First-principles data

* tantalum phosphide in P6$_{3}$/mmc: DFT-PBEsol phonon contribution to the basal-plane electrical resistivity at 300 K 29.25 micro-ohm cm, c-axis ρ$_{e}$-ph at 300 K 26.03 micro-ohm cm, electron mean free path λ (300 K) 8.500 nm; vs measured: TaP (I41md): resistivity 77.98 μΩ cm (single crystal, in the basal plane, 300 K, dc transport in a PPMS)